crystal; symmetry; system; theory; remark; electron affinity [eV]; experiment
antifluorite Na₂Te; -; (1 1 0) facet, 10.2 Å slab; LDA; -; 2.42; -
β-Ga₂Se₃; -; (0 1 0) facet, 17.5 Å slab; LAK; -; 3.82; -
Bi₃Sb₅S₆Se₆; -; ultrathin sheet; HSE; doubtful; 4.45; -
zinc-blende GaN; F-43m; (110) surface, 9.7 Å film; PBE0@PBE; -; 3.71; GaN (P63mc): electron affinity 4.1 eV (n-type)
Ga₃PAsSb; Imm2; (1 0 0) facet, 4.0 Å slab; revPBE; -; 3.67; -
WSSe; -; sheet; rSCAN; doubtful; 4.05; -
SnGe₃; P3m1; (112̄0) facet, 8.3 Å thick hydrogen-passivated film; GGA-PBEsol; -; 3.52; -
Ga₂Al₃P₂As₃; Imm2; (1 0 0) facet, 4.0 Å slab; GGA-PBEsol; -; 3.59; -
3R-MoSe₂; -; ultrathin sheet, 1-layer; HSE06@PBE; doubtful: the step to a band edge, which was taken from another method's bands, may not hold here; 3.35; -
GaAl₂Sb₃; P3m1; (112̄0) facet, 4.4 Å slab; HSE06@PBE; -; 3.47; -
HT-clinoenstatite MgSiO₃; -; (0 0 1) facet, 4.9 Å slab; PBE+D3; -; 2.49; -
2H-WS2; P63/mmc; sheet, 3 layers; GGA-PBEsol; -; 4.07; WS2 (R3m): electron affinity 3.62 eV (film, 1 layer, inverse photoemission with UPS)
ilmenite-type ZnTiO3; R-3; (0001) surface, 4.6 Å film; r²SCAN; -; 2.90; -
Ge2SSe; -; neutral Se vacancy in a sheet, 32-atom cell; LDA; doubtful; 3.86; -
GeO₂; C2/m; (0 0 1) facet, 6.4 Å slab; GGA-PBE; -; 5.76; -
HgTe; P3221; (10-10) surface, 13.7 Å film; HSE06@PBE; -; 3.92; HgTe (F-43m): electron affinity 5.5 eV
GeSb₂S₂Te₂; R3m; ultrathin sheet, 1-layer; rev-vdW-DF2; doubtful; 5.15; -
BiSbSe₂Te; R3m; ultrathin sheet, 2-layer slab; PBE+D3(BJ); -; 4.72; -
WMoSe₄; Pmma; ultrathin sheet, 1-layer; PBE+D3(BJ); -; 3.65; -
CdI2-type HfS₂; -; ultrathin sheet, 5-layer slab; LAK; -; 5.12; -
BiSbSeTe₂; -; ultrathin sheet; HSE; doubtful; 4.46; -
W2Se3S; Cm; sheet, 1 layer; LDA; -; 3.86; -
BN; -; C-on-N substitution (CN) in a sheet, 6.25% C doping; GGA-PBEsol; -; 5.11; -
MoS2; -; sheet; GGA-PBEsol; -; 4.38; -